Computed values

| Compound | Symmetry | Theory | Volume [Å³/atom] | expt. |
|---|---|---|---|---|
| La5Si4 | C2/m | PBEsol | 25.8 | La5Si4 (P41212): volume 27.78 Å³/atom (diffraction) |